Calculated properties

DFT-PBEsol gives BaF2 (P63/mmc) (at 12 GPa) a cell volume per atom of 14.3 A^3/atom. In experiments on BaF2 (Fm-3m) at ambient pressure, the volume is 19.86 Å³/atom (diffraction).